Formula	Symmetry	Functional	Remark	Result	measured
Ba2BiAs2	Immm	r²SCAN+rVV10	metallic, and in good metals electrons carry most of the heat	K/G 2.30; longitudinal sound velocity 3.27 km/s; transverse elastic wave velocity v_t 1.72 km/s; mean acoustic wave velocity 1.92 km/s; Debye characteristic temperature 181 K; minimum lattice contribution to the thermal conductivity 0.37 W m⁻¹ K⁻¹	-
C14H14BrNO5	P2_1	r²SCAN+rVV10	-	formation enthalpy -0.2 eV atom⁻¹	-
ScGaO3	P6_3cm	DFT-r2SCAN	-	r2SCAN E_g w/o SOC 3.93 eV	-
Rb3VBr6	P21/c	DFT-HSE06	-	maximum absolute local magnetic moment on V (atomic-sphere integration) 1.84 μ_B	-
RbCdGaF6	Imma	DFT-r2SCAN	-	electron DOS mass m_de 0.57 m_0; 300 K effective density of conduction-band states N_C 1.1e+19 cm^-3; energy separation between the two lowest conduction bands 2.95 eV; m_h* 3.9 m_0; valence band DOS mass 10 m_0; effective valence band density of states (300 K) 8.4e+20 cm^-3	-
MgRu5Ga6	Immm	DFT-r2SCAN	-	ruthenium 4d occupation number per atom 7.6; DOS-weighted average of E − E_F over occupied Ru 4d states -2.21 eV; gallium 4s occupation number per atom 1.0; DOS-weighted average of E − E_F over occupied Ga 4s states -7.62 eV; gallium 4p occupation number per atom 2.1; DOS-weighted average of E − E_F over occupied Ga 4p states -4.15 eV	-
bismuth chromite	R3c	r²SCAN+U	-	cell volume per atom 12 Å³/atom	BiCrO3 (C2/c): volume 11.79 Å³/atom (130 K, diffraction)
K3Na3SrI8	R-3m	r²SCAN+rVV10	-	distance between the nearest sodium and iodine atoms 3.23 Å; distance between the nearest strontium and iodine atoms 3.28 Å; distance between the nearest potassium and iodine atoms 3.47 Å	-
Heusler TiMnCo2	-	DFT-r2SCAN	-	titanium 3d occupation number per atom 2.9; DOS-weighted average of E − E_F over occupied Ti 3d states -2.44 eV; manganese 3d occupation number per atom 5.7; DOS-weighted average of E − E_F over occupied Mn 3d states -2.47 eV; cobalt 3d occupation number per atom 7.8; DOS-weighted average of E − E_F over occupied Co 3d states -2.22 eV	-
Bi17W3O34	P1	r²SCAN+U	-	E_hull 49 meV atom⁻¹; density 8.83 g/cc	-
CaCu5-type YbNi5	-	DFT-r2SCAN	-	plasma energy 4.11 eV; root-mean-square Fermi velocity 2.24 ×10⁵ m/s; ρ_0 × λ 9.70 ×10⁻¹⁶ Ω m²; minimum plasma frequency 3.93 eV; plasma frequency along the direction where it is highest 4.46 eV; product of bulk resistivity and mean free path (ρ_0λ) along the optimal axis 8.31 ×10⁻¹⁶ Ω m²	-
Fe3VSe4	P-4	DFT-r2SCAN	-	band gap pressure coefficient -42.0 meV/GPa; calculated band-gap deformation potential dE_g/d ln V 1.47 eV; calculated rate of change of the minimum vertical gap with the natural logarithm of volume 1.18 eV; fractional change in magnetic moment per fractional change in volume 0.19; B 35.0 GPa	-
Ba2ZrSe2S2	I4/mmm	r²SCAN+rVV10	-	elastic constant C11 127 GPa; elastic constant C12 30.6 GPa; elastic constant C13 27.2 GPa; elastic constant C33 106 GPa; elastic constant C44 20.1 GPa; elastic constant C66 30.8 GPa	-
Mg4Mn9O13	R3m	r²SCAN+U	-	effective hole mass parallel to the ab plane 2.7 m_0	-
AuSn5	Cmmm	DFT-r2SCAN	-	cell volume per atom 26 Å³/atom	-
Li2MgIrO4	P2/m	DFT-r2SCAN	-	distance between the nearest iridium and oxygen atoms 2.02 Å; distance between the nearest lithium and oxygen atoms 2.06 Å; distance between the nearest magnesium and oxygen atoms 2.06 Å	-
NpAm4O10	I4/mmm	DFT-r2SCAN	-	ε_2^inter(0.5 eV) 27; ε_2^inter(0.75 eV) 8.0; ε_2^inter(1 eV) 4.6; ε_2^inter(1.25 eV) 5.0; ε_2^inter(1.5 eV) 5.3; ε_2^inter(2 eV) 1.3	-
CsRbReS4	P2_1/m	r²SCAN+rVV10	-	magnetic moment 0.1 μ_B/atom	-
iron uranate	Pca2_1	r²SCAN+U	-	distance between the nearest uranium and oxygen atoms 1.96 Å; distance between the nearest iron and oxygen atoms 2.02 Å	-
ordered Hf0.5Zr1.5Si	Fmm2	DFT-r2SCAN	-	formation enthalpy -0.8 eV atom⁻¹	-
RbSn4S8	C2/m	r²SCAN+rVV10	-	density of states at the Fermi energy including spin-orbit interaction 0.23 per eV per atom	-
Ba2Au2Al6Ge3	I4mm	DFT-r2SCAN	-	plasma energy 3.05 eV; root-mean-square Fermi velocity 5.94 ×10⁵ m/s; ρ_0 × λ 34.0 ×10⁻¹⁶ Ω m²; minimum plasma frequency 0.90 eV; plasma frequency along the direction where it is highest 3.68 eV; product of bulk resistivity and mean free path (ρ_0λ) along the optimal axis 23.8 ×10⁻¹⁶ Ω m²	-
CaAl2C2	P-3m1	r²SCAN shifted to the HSE06 gap	-	RI at 589 nm (polarization ⊥ c) 2.89; c-axis refractive index at 589 nm 3.10	-
Fe3ZnSb8	P2/m	DFT-r2SCAN	-	density of states at the Fermi energy including spin-orbit interaction 0.26 per eV per atom	-
MgRuB4	Pbam	DFT-r2SCAN	-	average imaginary part of the interband relative permittivity (800–2500 nm) 15	-
SrCrAmO4	I4mm	r²SCAN+U	-	V_zz at the Sr nucleus -5.29 ×10²¹ V/m²; Sr quadrupolar asymmetry parameter η_Q 0.10; magnitude of the Sr quadrupole coupling constant 39.0 MHz; max. NQR freq. (Sr) 6.50 MHz; V_zz at the Cr nucleus 3.63 ×10²¹ V/m²; Cr quadrupolar asymmetry parameter η_Q 0.26	-
calcium antimonide	P-3m1	r²SCAN+rVV10	-	calculated direct gap E_g^dir 1.78 eV; calculated band gap in the presence of spin-orbit coupling 1.02 eV	-
CoIr3	Pmm2	DFT-r2SCAN	-	bulk modulus K 325 GPa	-
NbNiB2	Pnma	DFT-r2SCAN	-	plasma energy 2.92 eV; root-mean-square Fermi velocity 3.73 ×10⁵ m/s; ρ_0 × λ 22.6 ×10⁻¹⁶ Ω m²; minimum plasma frequency 1.92 eV; plasma frequency along the direction where it is highest 3.63 eV; product of bulk resistivity and mean free path (ρ_0λ) along the optimal axis 15.3 ×10⁻¹⁶ Ω m²	-
Cu2ZnAsS4	I-42m	DFT-r2SCAN	-	ε_2^inter(0.5 eV) 2.9; ε_2^inter(0.75 eV) 5.2; ε_2^inter(1 eV) 5.0; ε_2^inter(1.25 eV) 3.3; ε_2^inter(1.5 eV) 5.0; ε_2^inter(2 eV) 5.7	-
Ta2GaC	R3m	DFT-r2SCAN	metallic, and in good metals electrons carry most of the heat	Wiedemann–Franz estimate of κ_e at T = 300 K 46 W m⁻¹ K⁻¹; K/G 1.71; longitudinal sound velocity 5.39 km/s; transverse elastic wave velocity v_t 3.09 km/s; mean acoustic wave velocity 3.43 km/s; Debye characteristic temperature 422 K; minimum lattice contribution to the thermal conductivity 1.1 W m⁻¹ K⁻¹	-
ScMgRhSn	F-43m	DFT-r2SCAN	-	scandium 3d occupation number per atom 2.1; occupied Sc 3d band center relative to the valence band maximum -1.88 eV; rhodium 4d occupation number per atom 8.5; occupied Rh 4d band center relative to the valence band maximum -2.48 eV; tin 5s occupation number per atom 1.4; occupied Sn 5s band center relative to the valence band maximum -8.49 eV	-